Calculated properties

Crystal; Space group; System; lab value; Theory; Mean atomic volume [Å³ per atom]
WRuCoAl; Pmmm; -; -; DFT (LDA); 13.0
TiAl3-type TaPd3; -; +1.6% strain applied along the [100] axis; unstrained TaPd3 (I4/mmm): volume 15.01 Å³/atom (diffraction); DFT (r2SCAN); 15.3